Calculated properties

| compound | space group | case | method | remark | calculated E_g [eV] | lab value |
|---|---|---|---|---|---|---|
| Na2YBiTe4 (sodium yttrium bismuth telluride) | P2/m | (100) in-plane biaxial strain of +2% | evGW@r2SCAN | - | 2.06 | - |
| Mg3VO4 (magnesium vanadium oxide) | P2/c | -3.6% equibiaxial strain in (100), other strain components zero | r2SCAN meta-GGA | - | 2.68 | - |
| ZnSiN2 | I-42d | - | LDA+U | - | 3.33 | - |
| SnAgIn | P4/nmm | - | sX-LDA | - | 0.00 | - |
| Pt2B | P63/mmc | +3.38% shear strain between [0001] and [11-20] | WC | - | 0.00 | - |
| Al4GaInN3P3 | Cm | uniaxial strain ε = -3% along [100] | HSE06 hybrid DFT | - | 1.30 | - |
| B19 PtV | - | uniaxial strain ε = +1.6% along [010] | DFT-LDA | - | 0.00 | - |
| Rb2NaInI4 (rubidium sodium indium iodide) | P2/m | (100) in-plane biaxial strain of -1.5% | PBE0 | - | 4.12 | - |
| Cr7Ge (chromium germanide) | Pm-3 | (001) in-plane biaxial strain of -0.5% | r2SCAN meta-GGA | - | 0.00 | - |
| Li2HgSiSe4 | I-4 | - | r2SCAN50 | - | 5.48 | - |
| NbS2 (niobium sulfide) | R-3m | (0001) in-plane biaxial strain of -0.5% | TASK | - | 0.00 | unstrained NbS2 (phase not stated): band gap 0 eV (a metal, no gap) |
| CaPbS2 (calcium lead sulfide) | C2/m | - | DFT (PBEsol) | - | 1.79 | - |
| intermetallic W2Al | P6_3/mmc | - | HSE06 hybrid DFT | - | 0.00 | - |
| NaBaHgSb | F-43m | - | HSEsol | - | 1.19 | - |
| ordered PtAs0.5P1.5 | P2_1 | - | v2-sregTM | - | 0.85 | - |
| K2HgSnTe4 (potassium mercury tin telluride) | I-42m | cell parameters taken from Rb2HgSnTe4 | mBJ | - | 0.98 | - |
| B3 BeTe | - | strained +2.25% in shear between [110] and [001] | HSE06 hybrid DFT | - | 2.57 | unstrained BeTe (F-43m): band gap 2.8 eV |
| intermetallic CuAg2Sn | C2/m | - | AM05 | - | 0.00 | - |
| SrCaHf2N4 (strontium calcium hafnium nitride) | P4mm | (001) in-plane biaxial strain of -0.8% | TASK | - | 2.66 | - |
| cubic AlAs | - | uniaxial strain ε = +3% along [110] | RS-DDH | - | 1.91 | unstrained AlAs (zinc blende, F-43m): band gap 2.1 eV (photoresponse of surface barrier contact) |
| Ga3LuSiGe3O14 | C2/m | - | PBEsol0 | - | 3.70 | - |
| Sn2TaNbO7 (tin tantalum niobium oxide) | Cm | uniaxial strain ε = +3% along [001] | DD-RSH-CAM | - | 3.15 | - |
| Hg2SiGeSe2 | Pc | - | r2SCAN meta-GGA | doubtful: it relaxed to a cell whose proportions differ from the given one's by over 8% | 0.29 | - |
| alpha-P4S5 | - | - | r2SCAN+D3(BJ) | - | 2.53 | - |
| InGe (indium germanide) | P4/mmm | - | HSE06 hybrid DFT | - | 0.00 | - |
| YAuO2 (yttrium gold oxide) | R-3m | - | r2SCAN meta-GGA | - | 3.02 | - |
| HgCu2SiSSe3 | Cm | - | revM11 | - | 5.52 | - |
| HfNb2O7 | Pa-3 | - | HSE06 hybrid DFT | - | 5.29 | - |
| TaW2NbP4 (tantalum tungsten niobium phosphide) | P-6m2 | - | PBEsol+DMFT | - | 0.00 | - |
| N2S3O | Cc | at a pressure of 4 GPa | HSE06+D3(BJ) | - | 2.89 | - |
| intermetallic Ag2Au | I4/mmm | (001) in-plane biaxial strain of +1% | SCAN | - | 0.00 | - |
| ordered In0.8Al0.2N | R3m | - | HSE06 hybrid DFT | - | 0.97 | - |